lanthanum indium germanide LaIn2Ge2 (space group P-3m1, no. 164) | LDA | volume: 24.8 Å³/atom
Cu3P (space group Pm-3m) | HSEsol | theoretical bandgap: 1.24 eV
intermetallic CaPdGa2Sn (space group I4mm, no. 107), with the lattice vectors of CaPdGa2Ge | PET-OMat-S (machine-learned potential) | min. optical phonon freq. at Γ (imag. as negative): 57.45 cm-1
cesium lithium zinc sulfide CsLiZnS2 (space group I-4m2, no. 119) | r²SCAN | volume: 23.1 Å³/atom
intermetallic VMo (space group Cmmm, no. 65) | GGA-PBEsol | D(E) averaged from about 0.4 eV below to about 0.4 eV above E_F: 0.904 states/eV per atom
TlNO3 (space group R3m) | GGA-PBEsol | volume: 16.9 Å³/atom [expt.: TlNO3 (Pnma): volume 15.61 Å³/atom (300 K, diffraction)]
cobalt monoboride (CoB) (space group Pnma, no. 62), shear strain of +4.5% between the [001] and [010] directions | HSE | theoretical bandgap: 0.00 eV [expt.: unstrained CoB (Pnma): band gap 0 eV (a metal, no gap)]
silver indium selenide (AgInSe2) (space group R3m, no. 160) | GGA-PBEsol | E_form: -0.31 eV/atom [expt.: AgInSe2 (I-42d): formation enthalpy -0.6265 eV/atom]